PBEsol+U gives K2MnCl4Br2 (I4/mmm) an atomic volume of 26.4 Å³/atom.

RS-DDH predicts that RbHS (Cmcm) (+1% isotropic strain within the (001) plane) has a calculated lowest direct bandgap of 5.683 eV.

AM05 gives H8PNF2 (F-43m) a hole eff. mass (directional harmonic avg.) of 2.461 m_e.

r2SCAN+SOC predicts that Tl2Ga2AlSb5 (R3m) has a calculated VBM–CBM gap of 0.00 eV.

r2SCAN+D3(BJ)-ATM predicts that Zn2SnSe4 (P-42m) (remark: doubtful) has a relative permittivity εr (electronic contribution, averaged over directions) of 7.318 and a directionally averaged long-wavelength refractive index of 2.705.

PBEsol+SOC predicts that MoCoRh5In (Pmmm) has an electronic DOS in a window of about ±0.2 eV centered on the Fermi energy of 0.924 states/eV per atom, a largest local magnetic moment (spin contribution) of 0.926 μB and a largest absolute orbital contribution to an atom's magnetic moment of 0.070 μB.

HSE predicts that LiAgPb2I6 (R3) (at 6 GPa) has a calculated VBM–CBM gap of 3.22 eV.

optB86b-vdW gives LiIrBi2O6 (R3) (-2.4% isotropic strain within the (11-20) plane) an electronic DOS in a window of about ±0.2 eV centered on the Fermi energy of 0.474 states/eV per atom.

r²SCAN predicts that Pb3Sn3S2Se4 (P-3m1) has a lowest zone-center optical phonon frequency (negative if imaginary) of -38.47 cm⁻¹.

HSE12s predicts that V2CSe2 (R-3m) has a calculated VBM–CBM gap of 0.00 eV.

PBEsol+DMFT gives AlRuGa (Cmcm) a largest screened d-shell local moment in the paramagnetic phase of 0.054 μB, a largest instantaneous d-shell magnetic moment of 1.418 μB and an effective mass enhancement of 1.118.

PBEsol+D3(BJ) predicts that zinc-blende BP (-2.4% isotropic strain within the (111) plane) has a calculated lowest direct bandgap of 2.995 eV. As measured, BP (F-43m) has a smallest direct gap of 4.25 eV (film, photo- and electroreflectance).

MACE-MPA-0 (machine-learned potential) predicts that Sn2Ge4Se2Te3S (Cm) has an atomic volume of 27.5 Å³/atom.

PET-OMat-S (machine-learned potential) predicts that MoPt4 (I4/m) has a C44 of 136.6 GPa, a Poisson's ratio νH in the Hill approximation of 0.328, a longitudinal acoustic velocity (polycrystalline average) of 4.560 km s⁻¹, a polycrystalline transverse sound velocity of 2.307 km s⁻¹ and a Debye temperature from elastic constants of 309.1 K.

GGA-PBEsol gives Na2AsPS4 (P1) (remark: doubtful) a hole eff. mass (directional harmonic avg.) of 0.973 m_e.

r²SCAN gives PbSnSeTe (C2/m) a calculated VBM–CBM gap of 0.35 eV.